Computed values

crystal & space group & case & functional & remark & result & experiment \\
\hline
rhombohedral Ti5CN4 & R-3m & under biaxial strain of +1% in the (0001) plane & PBEsol & - & DOS within ~0.2 eV of E_F 0.382 states/eV per atom; strain energy per atom 3.352 meV/atom; average in-plane stress (σ_xx + σ_yy)/2 (tensile > 0) 5.730 GPa & - \\
trigonal InGaAsSb & P3m1 & same cell size and shape as InGaPSb & LAK & - & DOS within ~0.2 eV of E_F 0.031 states/eV per atom & - \\
tetragonal Pb2SnRuO6 & P4/mmm & 12 GPa & PBEsol & - & DOS within ~0.2 eV of E_F 0.368 states/eV per atom; DOS spin polarization near E_F -3.56 %; maximum spin magnetic moment on a single atom 0.441 μB & - \\
TaWTe4 & - & nanosheet & LDA & - & DOS within ~0.2 eV of E_F 0.708 states/eV per atom & - \\
tetragonal ScAu2 & I4/mmm & - & PBE & - & DOS within ~0.2 eV of E_F 0.355 states/eV per atom; average Fermi velocity 5.734 10⁵ m/s & - \\
rhombohedral Ru2N & R-3m & [0001]–[1-100] shear strain: +3.6% & PBE & - & DOS within ~0.2 eV of E_F 1.089 states/eV per atom; average Fermi velocity 4.217 10⁵ m/s; strain energy per atom 1.769 meV/atom; σ_shear 1.386 GPa & - \\
Nb2IrCo5 & Amm2 & - & r2SCAN & - & DOS within ~0.2 eV of E_F 0.790 states/eV per atom & - \\
cuprostibite (Cu2Sb) & - & -1.5% strain along the [110] axis, no transverse cell relaxation & r2SCAN & - & DOS within ~0.2 eV of E_F 0.268 states/eV per atom; strain energy per atom 1.582 meV/atom; uniaxial normal stress (compression negative) -2.197 GPa & - \\
Fe6CoNi & P4/mmm & - & PBE & - & DOS within ~0.2 eV of E_F 0.792 states/eV per atom; DOS spin polarization near E_F -43.36 %; maximum spin magnetic moment on a single atom 2.646 μB & - \\
CsCl-type PdMg & - & - & PBE & - & DOS within ~0.2 eV of E_F 0.458 states/eV per atom; average Fermi velocity 7.900 10⁵ m/s; Drude plasma energy ħω_p averaged over directions 7.556 eV; directionally averaged resistivity–mean free path product 8.208 10⁻¹⁶ Ω m² & - \\
tetragonal KNaPbN2 & P-4m2 & +1.5% strain along the [110] axis, no transverse cell relaxation & PBE & doubtful & DOS within ~0.2 eV of E_F 0.170 states/eV per atom & - \\
orthorhombic LaFe2AsN & Cmcm & under biaxial strain of +2% in the (100) plane & LDA & - & DOS within ~0.2 eV of E_F 0.609 states/eV per atom & - \\
Te & Pm-3m & at 1.5 GPa & LDA & - & DOS within ~0.2 eV of E_F 0.548 states/eV per atom & - \\
Ni3Si & Pm-3m & +1.2% biaxial strain in the (111) plane & PBE & doubtful & DOS within ~0.2 eV of E_F 0.467 states/eV per atom & - \\
tetragonal MoSi2 & - & - & r2SCAN & - & DOS within ~0.2 eV of E_F 0.070 states/eV per atom; isotropic shear modulus μ (Hill approximation) 195.8 GPa; VRH Young's modulus 452.6 GPa; total energy with respect to the P6222 structure -30.65 meV/atom; Poisson's ratio (Voigt–Reuss–Hill average) 0.156; polycrystalline P-wave velocity 8.736 km/s & shear modulus = 166.5 GPa (tetragonal, sample density 6.041 g/cm3, about 97% dense), Young's modulus = 440 GPa (at room temperature), Poisson's ratio = 0.15 (single crystal, ultrasonic pulse echo at room temperature) \\
L10 TiGa & P4/mmm & +1.2% [001] uniaxial strain & r2SCAN & - & DOS within ~0.2 eV of E_F 0.610 states/eV per atom; average Fermi velocity 4.730 10⁵ m/s; strain energy per atom 0.795 meV/atom; uniaxial normal stress (compression negative) 1.744 GPa & - \\
trigonal WReS3Te & P3m1 & - & PBEsol & - & DOS within ~0.2 eV of E_F 0.492 states/eV per atom; DOS spin polarization near E_F 1.25 %; maximum spin magnetic moment on a single atom 0.101 μB & - \\
cubic RbBiO3 & Pm-3m & - & PBE & - & DOS within ~0.2 eV of E_F 0.411 states/eV per atom & - \\
rhombohedral BiGaN2 & R-3m & - & r2SCAN & - & DOS within ~0.2 eV of E_F 0.060 states/eV per atom & - \\
TiVO4 & Cmmm & +3% uniaxial strain along [001] & optB88-vdW & - & DOS within ~0.2 eV of E_F 0.625 states/eV per atom; DOS spin polarization near E_F 99.97 %; maximum spin magnetic moment on a single atom 0.962 μB & - \\
tetragonal NbW3 & P4/mmm & - & LDA (VWN) & - & DOS within ~0.2 eV of E_F 0.385 states/eV per atom; average Fermi velocity 8.079 10⁵ m/s & - \\
orthorhombic Mg6GaSb & Pmm2 & same cell size and shape as Ag6GaSb & LDA & - & DOS within ~0.2 eV of E_F 0.368 states/eV per atom & - \\
monoclinic ordered TiSi0.75Ge0.25 & P2/m & (100) biaxial strain, ε_∥ = +2%, ε_⊥ = 0 & PBE & - & DOS within ~0.2 eV of E_F 0.542 states/eV per atom; strain energy per atom 11.62 meV/atom; average in-plane stress (σ_xx + σ_yy)/2 (tensile > 0) 6.007 GPa & - \\
tetragonal CuSnO2 & P4mm & - & revPBE & - & DOS within ~0.2 eV of E_F 0.426 states/eV per atom; average Fermi velocity 3.423 10⁵ m/s & - \\